PET-OMat-S (machine-learned potential) run on PtSSe (R-3m, No. 166), R-3m configuration, 38% heteroatomic pairs (remark: doubtful: it includes the strain energy of another functional's geometry) finished: energy relative to the R-3m ordering with 25% unlike pairs = -1.260 meV atom⁻¹
EAM (force field) run on PdNi7 (P-6m2, No. 187) finished: bulk modulus B0 = 159 GPa
DFT-r2SCAN run on Hf2Ni4ZnGa (P-3m1), -0.8% uniaxial strain along [1-100] finished: mean strain normal to the load axis = 0.276 %
DD-PBE0 run on C26H20N2O4Se4 (C2/c, No. 15) finished: calculated VBM–CBM gap = 2.22 eV
DFT-HSE06 run on minrecordite CaZnC2O6 finished: average electron effective mass = 0.97 m_0
SOGGA run on TiPtSe4 (P2/m, No. 10), in the unit cell of TiPtS4 finished: near-Fermi-level density of states (DOS, window half-width ≈ 0.2 eV) = 0.335 states/eV per atom
r2SCAN+rVV10+SOC run on Fr3RbCu4 (Pmmm) finished: V/N = 37.3 Å^3/atom
DFT-HSE06 run on AuRh7 (Fm-3m, No. 225), +1.2% uniaxial deformation along [110] finished: near-Fermi-level density of states (DOS, window half-width ≈ 0.2 eV) = 1.075 states/eV per atom, E(ε) − E(0) = 1.784 meV atom⁻¹, tension-positive uniaxial stress = 3.353 GPa
DFT-r2SCAN run on RhCoNi2Pt2 (Cm, No. 8) finished: formation energy = -0.03 eV/atom
DFT-PBEsol run on ordered Cs0.25Rb0.25K0.5SrBi (I4mm, No. 107), +0.8% biaxial strain parallel to (001) finished: harmonic mean of the directional hole effective masses = 0.682 m_0, median energy of optical transitions = 2.823 eV, E(ε) − E(0) = 0.336 meV atom⁻¹, avg. in-plane stress (+ = tension) = 0.159 GPa
PET-OMat-S (machine-learned potential) run on TiMnIrRu (P42/mmc, No. 131) finished: isotropic shear modulus μ (Hill approximation) = 87.96 GPa, VRH-averaged elastic modulus E = 231.8 GPa, elastic modulus C11 = 336.8 GPa, elastic modulus C12 = 105.2 GPa, elastic modulus C13 = 187.0 GPa, elastic modulus C33 = 273.0 GPa
HISS run on C6H8N2O2Se (P21/c), on the lattice of C6H8N2O2S finished: calculated minimum vertical band gap = 4.150 eV
DFT (LDA) run on In3B5N5P3 (P3m1, No. 156) finished: calculated VBM–CBM gap = 0.00 eV
SG4 run on C3H9ClSi (P21/m), +3% biaxial strain in the (100) plane finished: calculated VBM–CBM gap = 5.94 eV
SevenNet-0 (machine-learned potential) run on KIrSe2 (P-3m1, No. 164) finished: bulk modulus B0 = 53 GPa
DFT-PBEsol run on ordered Hf2Zr0.5Ti0.5N2O3 (Cm, No. 8), under 4 GPa finished: energy at which optical absorption first reaches 10 per micrometre = 2.632 eV, reflectance R at λ = 589 nm = 22.32 %, refractive index at 589 nm = 2.791, extinction coefficient k at 589 nm = 0.000, refractive index at 193 nm = 2.362, extinction coefficient k at 193 nm = 1.399
DFT-HSE06 run on C6H18Cr2N12 (R-3, No. 148), -0.8% uniaxial deformation along [1-100] finished: largest local spin magnetic moment μ_spin = 2.732 Bohr magnetons
SevenNet-l3i5+D3(BJ) (machine-learned potential) run on RbGdSeS (P2/m), on the lattice of CsGdSeS finished: isotropic shear modulus μ (Hill approximation) = 18.88 GPa, VRH-averaged elastic modulus E = 46.03 GPa, Hill-averaged Poisson ratio = 0.219, longitudinal wave velocity of the polycrystalline aggregate = 3.315 km s⁻¹, polycrystalline transverse sound velocity = 1.989 km s⁻¹, elastic Debye temperature θD = 209.1 K
DFT (LDA) run on hexagonal K3Bi (P63/mmc, No. 194), under 4 GPa finished: V/N = 33.8 Å^3/atom; vs experiment: K3Bi (P63/mmc) at ambient pressure: volume 45.17 Å³/atom (diffraction)
DFT-PBEsol run on La2Rh4IrAs3 (P-4m2, No. 115) finished: formation energy = -0.78 eV/atom
DFT-PBEsol run on GdAu2Mg (Fm-3m, No. 225), in the unit cell of GdAu2Li finished: average nearest-neighbor distance = 2.952 Å, average Mg-site bond length (8 nearest neighbors) = 2.952 Å
DFT-HSE06 run on Y2Pb (P4/nmm, No. 129), in the unit cell of Y2Sb finished: calculated VBM–CBM gap = 0.00 eV
DFT-PBEsol run on CoSnAl2 (Cmcm, No. 63) finished: formation energy = -0.23 eV/atom
DFT-PBEsol run on LiTlTiF6 (P312, No. 149), +1.5% biaxial strain parallel to (0001) finished: calculated VBM–CBM gap = 3.38 eV